Calculated properties

## Cs2HfI6 (Fm-3m)
DFT-PBEsol results
Voigt–Reuss–Hill shear modulus: 6.02 GPa
polycrystalline Young's modulus (Hill): 15.25 GPa
C11: 16.34 GPa
C12: 8.16 GPa
C44: 7.81 GPa

## ZrWN (P4/nmm, No. 129)
PET-MAD-S 1.6 (machine-learned potential) results
Voigt–Reuss–Hill shear modulus: 70.99 GPa
polycrystalline Young's modulus (Hill): 187.9 GPa
C11: 293.3 GPa
C12: 195.6 GPa
C13: 109.2 GPa
C33: 229.6 GPa

## CaH2 (Fm-3m)
PET-OMAD-S (machine-learned potential) results
Voigt–Reuss–Hill shear modulus: 32.99 GPa
polycrystalline Young's modulus (Hill): 79.92 GPa
C11: 92.08 GPa
C12: 23.12 GPa
C44: 32.04 GPa
Hill-averaged Poisson ratio: 0.211

## KCu2Se2 (I4/mmm)
PET-OMAD-S (machine-learned potential) results
Voigt–Reuss–Hill shear modulus: 16.58 GPa
polycrystalline Young's modulus (Hill): 43.45 GPa
C11: 72.73 GPa
C12: 24.46 GPa
C13: 28.29 GPa
C33: 44.42 GPa

## antifluorite Li2S (Fm-3m), at 10 GPa
DFT-PBEsol results
Voigt–Reuss–Hill shear modulus: 41.65 GPa
polycrystalline Young's modulus (Hill): 106.1 GPa
C11: 126.1 GPa
C12: 53.93 GPa
C44: 45.86 GPa

## Sc3AlN4 (Imm2)
PET-OMAD-S (machine-learned potential) results
Voigt–Reuss–Hill shear modulus: 76.43 GPa
polycrystalline Young's modulus (Hill): 199.2 GPa
frequency of the highest optical mode at Γ in the computed cell: 690.2 cm-1
Hill-averaged Poisson ratio: 0.303
isotropic aggregate VP: 8.595 km s⁻¹
speed of sound (shear waves, polycrystal): 4.569 km s⁻¹

## ordered Cd₀.₅Mg₀.₅S (R3m, No. 160)
PET-OMAD-S (machine-learned potential) results
Voigt–Reuss–Hill shear modulus: 16.90 GPa
polycrystalline Young's modulus (Hill): 46.21 GPa
C11: 85.90 GPa
C12: 46.85 GPa
C13: 41.16 GPa
C33: 90.84 GPa

## AlB2-type vanadium diboride, 15 GPa
PET-OMAD-S (machine-learned potential) results
Voigt–Reuss–Hill shear modulus: 257.9 GPa
polycrystalline Young's modulus (Hill): 608.0 GPa
C11: 706.0 GPa
C12: 149.3 GPa
C13: 161.4 GPa
C33: 510.0 GPa
observed: VB2 (P6/mmm) at ambient pressure: Young's modulus 510 GPa

## rock-salt cesium chloride
DFT (LDA) results
Voigt–Reuss–Hill shear modulus: 7.49 GPa
polycrystalline Young's modulus (Hill): 19.93 GPa
C11: 47.06 GPa
C12: 5.82 GPa
C44: 3.19 GPa
frequency of the highest optical mode at Γ in the computed cell: 120.2 cm-1
observed: CsCl (Pm-3m): shear modulus 10.1 GPa (298 K, Hill average of single-crystal elastic constants, ultrasonic); CsCl (cubic, Pm-3m): Young's modulus 25 GPa (polycrystal, 293 K)

## ordered Ga₀.₅Al₀.₅P (P3m1, No. 156), +2% equibiaxial strain in (0001)
DFT-PBEsol results
Voigt–Reuss–Hill shear modulus: 46.77 GPa
polycrystalline Young's modulus (Hill): 116.1 GPa
C11: 140.4 GPa
C12: 45.26 GPa
C13: 33.79 GPa

## ordered ZnSe₀.₇₅S₀.₂₅ (P4̄3m, No. 215)
DFT-PBEsol results
Voigt–Reuss–Hill shear modulus: 29.62 GPa
polycrystalline Young's modulus (Hill): 77.60 GPa
frequency of the highest optical mode at Γ in the computed cell: 286.8 cm-1
alloy formation enthalpy from the F4̄3m parent compounds ZnSe and ZnS: 7.298 meV/atom
Hill-averaged Poisson ratio: 0.310
isotropic aggregate VP: 4.593 km s⁻¹

## cubic Ca₃PCl₃
DFT (LDA) results
Voigt–Reuss–Hill shear modulus: 31.54 GPa
polycrystalline Young's modulus (Hill): 78.11 GPa
C11: 121.0 GPa
C12: 14.16 GPa
C44: 21.85 GPa

## zinc-blende boron phosphide (F4̄3m, No. 216)
DFT-PBEsol results
Voigt–Reuss–Hill shear modulus: 163.6 GPa
polycrystalline Young's modulus (Hill): 371.1 GPa
C11: 346.1 GPa
C12: 80.77 GPa
C44: 188.2 GPa
Hill-averaged Poisson ratio: 0.135
observed: shear modulus 136 GPa, Young's modulus 362 GPa (polycrystal, nanoindentation), C11 354 GPa (single crystal, picosecond interferometry at room temperature), C12 83 GPa (single crystal, picosecond interferometry at room temperature), C44 160 GPa (293 K), Poisson's ratio 0.19

## NbW₂CN₂ (P6̄m2, No. 187)
PET-OMat-S (machine-learned potential) results
Voigt–Reuss–Hill shear modulus: 222.8 GPa
polycrystalline Young's modulus (Hill): 550.1 GPa
C11: 643.7 GPa
C12: 202.2 GPa
C13: 170.6 GPa
C33: 737.2 GPa

## TaRuRhAl (P4mm, No. 99)
PET-OMat-S (machine-learned potential) results
Voigt–Reuss–Hill shear modulus: 70.82 GPa
polycrystalline Young's modulus (Hill): 191.0 GPa
C11: 282.1 GPa
C12: 150.6 GPa
C13: 190.4 GPa
C33: 269.0 GPa

## HfZrCO (P4/mmm, No. 123)
SevenNet-0 (machine-learned potential) results
Voigt–Reuss–Hill shear modulus: 106.6 GPa
polycrystalline Young's modulus (Hill): 282.3 GPa
C11: 404.4 GPa
C12: 235.0 GPa
C13: 147.7 GPa
C33: 543.7 GPa

## B₄SbP₃ (P4̄3m, No. 215)
PET-OMAD-S (machine-learned potential) results
Voigt–Reuss–Hill shear modulus: 108.7 GPa
polycrystalline Young's modulus (Hill): 259.2 GPa
frequency of the highest optical mode at Γ in the computed cell: 781.8 cm-1
alloy formation enthalpy from the F4̄3m parent compounds BP and BSb: 101.1 meV/atom
Hill-averaged Poisson ratio: 0.193
Vickers hardness (empirical model): 16.41 GPa

## tantalum phosphide (I4₁md, No. 109)
DFT-PBEsol results
Voigt–Reuss–Hill shear modulus: 132.1 GPa
polycrystalline Young's modulus (Hill): 330.3 GPa
C11: 392.6 GPa
C12: 167.7 GPa
C13: 138.8 GPa
C33: 325.2 GPa

## MgHgZnTe₃ (P3m1, No. 156)
PET-OMAD-S (machine-learned potential) results
Voigt–Reuss–Hill shear modulus: 12.98 GPa
polycrystalline Young's modulus (Hill): 35.15 GPa
C11: 59.76 GPa
C12: 30.69 GPa
C13: 27.10 GPa
C33: 71.38 GPa

## KO₃Br (R3m, No. 160)
DFT-PBEsol results
Voigt–Reuss–Hill shear modulus: 14.15 GPa
polycrystalline Young's modulus (Hill): 34.48 GPa
C11: 47.85 GPa
C12: 13.97 GPa
C13: 12.50 GPa
C33: 22.52 GPa

## Al₃BN₂P₂ (P4̄m2, No. 115)
DFT (LDA) results
Voigt–Reuss–Hill shear modulus: 100.3 GPa
polycrystalline Young's modulus (Hill): 247.1 GPa
C11: 313.4 GPa
C12: 41.62 GPa
C13: 113.7 GPa

## AlB2-type NbB2 (P6/mmm)
DFT-PBEsol results
Voigt–Reuss–Hill shear modulus: 225.3 GPa
polycrystalline Young's modulus (Hill): 541.6 GPa
C11: 631.0 GPa
C12: 113.8 GPa
C13: 193.5 GPa
C33: 469.1 GPa
observed: Young's modulus 630 GPa

## In₂AlSb₃ (Imm2, No. 44)
DFT-PBEsol results
Voigt–Reuss–Hill shear modulus: 23.35 GPa
polycrystalline Young's modulus (Hill): 59.98 GPa
Hill-averaged Poisson ratio: 0.284
Vickers hardness (empirical model): 3.526 GPa
isotropic aggregate VP: 3.838 km s⁻¹

## rock-salt VC (Fm-3m)
PET-OMAD-S (machine-learned potential) results
Voigt–Reuss–Hill shear modulus: 177.5 GPa
polycrystalline Young's modulus (Hill): 440.5 GPa
C11: 587.2 GPa
C12: 131.8 GPa
C44: 150.1 GPa
Hill-averaged Poisson ratio: 0.241
observed: shear modulus 157 GPa (298 K), Young's modulus 422 GPa, Poisson's ratio 0.22 (cubic)

## TaWMoIr (F-43m)
MACE-MPA-0 (machine-learned potential) results
Voigt–Reuss–Hill shear modulus: 40.84 GPa
polycrystalline Young's modulus (Hill): 116.8 GPa
C11: 290.9 GPa
C12: 269.9 GPa
C44: 91.78 GPa
Hill-averaged Poisson ratio: 0.430

## GaBP₂ (R3m, No. 160), uniaxial [112̄0] strain of +4.5%
DFT-PBEsol results
Voigt–Reuss–Hill shear modulus: 74.06 GPa
polycrystalline Young's modulus (Hill): 177.7 GPa
E_strain: 16.62 meV/atom
axial stress under uniaxial loading (tensile positive): 7.481 GPa
Hill-averaged Poisson ratio: 0.200
isotropic aggregate VP: 7.319 km s⁻¹

## HfScB₄ (Pmmm, No. 47)
PET-OMAD-S (machine-learned potential) results
Voigt–Reuss–Hill shear modulus: 200.2 GPa
polycrystalline Young's modulus (Hill): 452.6 GPa
frequency of the highest optical mode at Γ in the computed cell: 781.9 cm-1
alloy formation enthalpy from the P6/mmm parent compounds HfB₂ and ScB₂: -25.91 meV/atom
Hill-averaged Poisson ratio: 0.130
isotropic aggregate VP: 7.895 km s⁻¹

## NbMo (Cmme, No. 67)
PET-MAD-S 1.6 (machine-learned potential) results
Voigt–Reuss–Hill shear modulus: 58.34 GPa
polycrystalline Young's modulus (Hill): 154.5 GPa
Hill-averaged Poisson ratio: 0.325
isotropic aggregate VP: 4.919 km s⁻¹
speed of sound (shear waves, polycrystal): 2.507 km s⁻¹
Debye temperature from elastic constants: 325.9 K
observed: Nb0.5Mo0.5 (alloy, bcc, Im-3m): Debye temperature 380 K (calorimetric)

## aluminum diboride (P6/mmm, No. 191)
PET-OMAD-S (machine-learned potential) results
Voigt–Reuss–Hill shear modulus: 104.8 GPa
polycrystalline Young's modulus (Hill): 264.6 GPa
C11: 564.4 GPa
C12: 97.28 GPa
C13: -0.44 GPa
C33: 394.0 GPa
observed: Young's modulus 412 GPa

## KZnAs (P6₃/mmc, No. 194)
PET-OMAD-S (machine-learned potential) results
Voigt–Reuss–Hill shear modulus: 23.06 GPa
polycrystalline Young's modulus (Hill): 57.04 GPa
C11: 100.6 GPa
C12: 32.25 GPa
C13: 12.29 GPa
C33: 44.06 GPa

## LaIn₃ (Pm3̄m, No. 221)
PET-OMAD-S (machine-learned potential) results
Voigt–Reuss–Hill shear modulus: 27.34 GPa
polycrystalline Young's modulus (Hill): 70.90 GPa
C11: 89.30 GPa
C12: 42.50 GPa
C44: 30.34 GPa
Hill-averaged Poisson ratio: 0.297

## rutile tin dioxide (P4₂/mnm, No. 136), TiO2 (rutile) type input geometry
DFT-PBEsol results
Voigt–Reuss–Hill shear modulus: 88.18 GPa
polycrystalline Young's modulus (Hill): 229.5 GPa
C11: 230.4 GPa
C12: 163.1 GPa
C13: 144.3 GPa
observed: shear modulus 101.8 GPa (cassiterite (rutile structure), 298 K, isotropic average), Young's modulus 233 GPa, C11 262 GPa (single crystal, ultrasonic pulse superposition), C12 177.2 GPa (single crystal), C13 155.5 GPa (cassiterite (rutile structure), 298 K)